Calculated properties

Measurements on Na3SbCo2O6 (C2/m) find an ordered moment of 1.79 μB (for Co, 1.5 K, neutron powder diffraction). HISS predicts that Na3SbCo2O6 (C2/m, No. 12) has a largest atomic spin magnetic moment of 2.704 μB.

PBEsol+D3(BJ) predicts that SnCaS2 (P4/mmm, No. 123) has an incompressibility of 67 GPa.

PBEsol gives the (001) surface of CoSe2 (cobalt diselenide) (Fd-3m, No. 227) (film 11.9 angstroms in thickness) a work function Φ of 5.18 eV.

r²SCAN gives a neutral lanthanum vacancy defect (v_La) in MnLaNP (P4/nmm, No. 129) (32 atoms/cell) an electronic DOS in a window of about ±0.4 eV centered on the Fermi energy of 0.223 states/eV per atom, a spin polarization near EF of 2.10 %, a net μ_spin per cell of 14.12 μB and a largest atomic spin magnetic moment of 2.011 μB.

HISS gives germanium-site antimony (Sb_Ge) (site 3 of 5) in Ge5Si2C (Pm, No. 6) (1-in-20 replacement) an electronic DOS in a window of about ±0.4 eV centered on the Fermi energy of 0.059 states/eV per atom.

HSE06 predicts that the (100) surface of MoAlSb (I4mm) (5.2 Å film) (remark: doubtful: it includes the strain energy of another functional's geometry) has a surface formation energy of 1.82 J m-2.

As measured, bulk SiO2 (P42/mnm) has an optical gap of 8.75 eV (single crystal, 290 K, optical absorption threshold). HSE06@PBE predicts that an alpha-quartz silicon dioxide(0001) slab (P3221, No. 154) (film 5.5 angstroms in thickness) has a theoretical direct band gap of 5.616 eV.

HSE06 predicts that a neutral hafnium vacancy defect (v_Hf) (site 4 of 4) in NbHf4CN4 (R3m, No. 160) (30 atoms/cell) has an electronic DOS in a window of about ±0.4 eV centered on the Fermi energy of 0.225 states/eV per atom.

LDA gives the (11-20) surface of hcp Ni (P63/mmc) (6.1 Å film) an electronic DOS in a window of about ±0.2 eV centered on the Fermi energy of 1.899 states/eV per atom, a spin polarization near EF of -78.93 % and a largest atomic spin magnetic moment of 0.711 μB.

PBEsol+D3 predicts that a Zn2BeTe3(100) slab (Imm2, No. 44) (film 10.4 angstroms in thickness) has a VBM depth below vacuum of 5.24 eV.

PBEsol predicts that Ge substituting for Nb in KNbO3 (P4mm) (1 in 8) has a theoretical width of the largest electronic gap close to EF of 1.927 eV and a theoretical energy gap between occupied and unoccupied states of 0.000 eV.

PBEsol predicts that Al3B2As5 (Imm2, No. 44) (remark: doubtful) has an effective mass of electrons of 0.30 mₑ.

PET-OMat-S (machine-learned potential) gives a Pt2Nb3Ti4(10-10) slab (P-3m1, No. 164) (film 7.7 angstroms in thickness) a surface formation energy of 2.23 J m-2.

HSE12s gives a Sc4La2Ge3O2(101) slab (I4/mmm, No. 139) (film 8.4 angstroms in thickness) an electronic DOS in a window of about ±0.2 eV centered on the Fermi energy of 0.468 states/eV per atom.

HSE06 predicts that a neutral germanium-on-scandium antisite defect (Ge_Sc) (site 3 of 3) in Sc5GeSe5 (P-1, No. 2) (33 atoms/cell) has an electronic DOS in a window of about ±0.4 eV centered on the Fermi energy of 0.169 states/eV per atom.

r²SCAN predicts that a neutral phosphorus-on-gallium antisite defect (P_Ga) (next to 3 As and 1 P) in GaIn2PAs2 (P3m1, No. 156) (vs. pure elements, 48 atoms/cell) (remark: doubtful) has a ΔEf of 2.23 eV.

PBEsol gives a neutral N vacancy in antiperovskite La3InN (Pm-3m) (40-atom cell) an electronic DOS in a window of about ±0.4 eV centered on the Fermi energy of 0.663 states/eV per atom.

r²SCAN gives BiRh2Te3 (P1, No. 1) a unit-cell edge length a of 9.692 Å, a cell length b of 9.692 Å and a unit-cell parameter c of 9.690 Å.

r²SCAN predicts that tellurium-site antimony (Sb_Te) (next to 1 Cd and 3 Zn) in ZnCd2MgTe4 (R3m, No. 160) (1-in-16 replacement) has a substitution energy of 1.71 eV.

HSE06 predicts that MgSnO3 (magnesium metastannate) (Cmcm, No. 63) has a mean atomic volume of 10.8 Å3/atom.

In the lab, Ga3In2N5 (alloy, P63mc) shows a band gap of 2.05 eV (film, optical transmission). r2SCAN+rVV10 predicts that Ga3In2N5 (Imm2, No. 44) has a theoretical width of the largest electronic gap close to EF of 0.883 eV and a theoretical energy gap between occupied and unoccupied states of 0.883 eV.

PET-OMAD-S (machine-learned potential) gives CuAuRb2Te2 (C2/m, No. 12) a lowest ω_opt(Γ) (< 0 if imaginary) of 16.17 cm^-1.

PET-MAD-S 1.6 (machine-learned potential) predicts that Pd4Zr3As4 (I-42m, No. 121) has a highest Γ-point phonon frequency of the simulation cell of 230.5 cm^-1.

r²SCAN predicts that Fe5AlV2 (C222, No. 21) (remark: doubtful) has a mean atomic volume of 12.4 Å3/atom.

OFR2 gives Pb substituting for Sb in TiPd5Sb (P4/mmm) (1 in 4) (remark: doubtful: it includes the strain energy of another functional's geometry) a substitution energy of 0.42 eV.

MACE-MPA-0 (machine-learned potential) gives PtNa2Se2 (Cmc21, No. 36) a mean atomic volume of 23.0 Å3/atom.

WC gives the (10-10) surface of Au5Cu (P-62m) (17.0 Å film) (remark: doubtful: it includes the strain energy of another functional's geometry) a surface formation energy of 1.19 J m-2.

r²SCAN gives a SnPbS2(10-10) slab (P-3m1, No. 164) (film 4.7 angstroms in thickness) an electron affinity χ of 3.90 eV.

HSE06 gives the (010) surface of blossite (copper(II) pyrovanadate) (film 10.2 angstroms in thickness) (remark: not the ground state) an average nearest-neighbor distance of 1.716 Å, a film thickness measured between the outermost atomic centers of 9.397 Å and a shortest interatomic contact of 1.641 Å.

PET-OMAD-S (machine-learned potential) predicts that a neutral strontium vacancy defect (v_Sr) (16-fold site) in Al6Sr5 (P-6m2, No. 187) (33-site supercell, μ_Al at the Al-rich limit) has a ΔEf of 0.97 eV.

HISS predicts that AlZn4Ca2Ge3 (P-4m2, No. 115) has an electronic DOS in a window of about ±0.4 eV centered on the Fermi energy of 0.149 states/eV per atom.

r²SCAN predicts that tin-site antimony (Sb_Sn) in SnTi4MgC2 (P-6m2, No. 187) (1-in-4 replacement) has a unit-cell edge length a of 3.142 Å, a unit-cell parameter c of 14.24 Å, an average nearest-neighbor distance at the 12-coordinate dopant site of 3.041 Å and an atomic volume change ΔΩ/Ω0 of 0.048 %.